Computed values

NbFe2Ni5 [I4/mmm], on the lattice of CrFe2Ni5; SCAN+rVV10; net moment: 0.81 μB per atom
RuSi [Pmmn]; vdW-DF-cx; calculated band gap: 0.00 eV [expt.: RuSi (P213): band gap = 0.31 eV (activated resistivity)]